Crystal  Space group  System  experimental value  Functional  Remark  Volume [A^3/atom]
C6H4S4  No. 14  at 3 GPa  C6H4S4 (P21/c) at ambient pressure: volume = 13.96 Å³/atom (150 K, diffraction)  rVV10  -  11.9
MgIrRhAl  No. 216  +2% biaxial strain in the (001) plane  -  SOGGA  -  14.0
ZrTeFI  No. 1  -  -  PET-MAD-S 1.6+D3(BJ) (machine-learned potential)  -  25.1
C4N4O4Sn  No. 14  -  -  r2SCAN+D3(BJ)  -  14.5
RbKPb2P2  No. 156  -  -  PBEsol  -  31.5
PbSiAs2  No. 122  -  -  PBEsol  -  24.2
NaLi3Au4Br8  No. 166  -1.2% biaxial strain in the (0001) plane  -  PBEsol  -  27.1
K2AgAuSe2  No. 187  -  -  r²SCAN  -  27.3
TaVCo2  No. 11  -  -  PBEsol  -  12.8
Ag2BiGaSe4  No. 2  P-1 order  -  PET-MAD-S 1.6 (machine-learned potential)  -  26.7
wurtzite InP  -  -2.4% biaxial strain in the (10-10) plane  unstrained InP (F-43m): volume = 25.27 Å³/atom (diffraction)  PBEsol  -  24.7
CuSiSbS  No. 160  -  -  PBEsol  -  21.4
CoPd5  No. 155  at 3 GPa  -  MEAM (force field)  -  13.8
Ru3AgCo3  No. 160  -  -  PET-OMat-S (machine-learned potential)  -  13.2
Cs4BeAsP  R3m  -  -  PET-OMAD-S (machine-learned potential)  -  39.8
Ni2AgAl5  No. 44  -  -  EAM (force field)  doubtful: it relaxed to a cell whose proportions differ from the given one's by over 8%  15.5
rock-salt ZnO  No. 225  +1.5% uniaxial strain along [001]  unstrained ZnO (P63mc): volume = 11.90 Å³/atom (293 K, diffraction)  PBEsol  -  9.7
CuSn2Te3  Immm  -  -  r²SCAN  -  27.7
CrRu3  Pm-3m  -  -  MS-PBEl  -  13.1
NaLiRaSnSe4  No. 82  -1.6% biaxial strain in the (001) plane  -  PET-MAD-S 1.6 (machine-learned potential)  -  29.5
Cd5ZnSe5Te  Pmm2  -  -  PBEsol  -  28.2
HfZr2Pt2NiAl3  No. 8  -  -  PBEsol  -  16.7
HfNi4Hg  F-43m  -  -  TM  -  13.1
MnMoFe2As4  Pm  -  -  r²SCAN  -  15.5
AgSn  No. 191  -  -  PBEsol  -  23.1
BePb4S5  No. 166  -  -  MACE-MPA-0 (machine-learned potential)  -  23.7
GeH3Cl  No. 36  -  -  LDA  -  13.4
Lu4Sb2BiAs  R-3m  R-3m order with 20% unlike pairs  -  PBEsol  -  26.1
Cu2SiSe3  Cmc21  -  -  LDA  -  19.7
Sb2Ga2Se3Te3  No. 160  -  -  rev-vdW-DF2  -  27.1
V7Mo  No. 123  -  -  PET-OMAD-S (machine-learned potential)  -  13.2
NbW3S7Se  No. 156  +0.75% biaxial strain in the (0001) plane  -  rev-vdW-DF2  -  18.7